First-principles data

HSE06 run on EuLi₄P₃ in P4/mmm finished: V/N = 17.3 Å^3/atom
SCAN run on BaTlO₃ in Pm-3m finished: V/N = 15.7 Å^3/atom
PET-OMat-S+D3(BJ) (machine-learned potential) run on C8H6Se2 in P21/c, at 3 GPa finished: V/N = 10.3 Å^3/atom
r2SCAN run on Ta₅Fe in Cmmm, ferromagnetic (010) sheets with alternating magnetization finished: V/N = 16.9 Å^3/atom
r2SCAN run on Cs₃AgH₄ in Imm2 finished: V/N = 25.4 Å^3/atom
mBEEF run on tin monosulfide in I4/mmm finished: V/N = 27.3 Å^3/atom; vs lab value: SnS (Pnma): volume 24.19 Å³/atom (diffraction)
PBEsol run on Ba2Sr2SiGeS8 in Pm finished: V/N = 25.5 Å^3/atom
SevenNet-l3i5 (machine-learned potential) run on Cd₅PbS₃Se₃ in P3m1 finished: V/N = 29.6 Å^3/atom
HSE06 run on Au₂Ga₂S₃Te in C2 finished: V/N = 23.7 Å^3/atom
PBEsol run on Sc₄FeSeS₂ in P2/m finished: V/N = 18.0 Å^3/atom
r2SCAN run on Zr₃Bi₂P in Cmcm finished: V/N = 22.7 Å^3/atom
r2SCAN run on PtPdGeSi in Pm finished: V/N = 15.6 Å^3/atom